Calculated properties

1. olivine-type LiCdPO4, -2.25% uniaxial strain along [100]: PBEsol longest center-to-vertex distance in the O coordination polyhedron 1.567 angstrom, mean strain normal to the load axis 0.699 %
2. zirconium(IV) silicate [#14]: r2SCAN volume 10.1 Å³/atom [lab value: ZrSiO4 (I41/amd): volume 10.88 Å³/atom (diffraction)]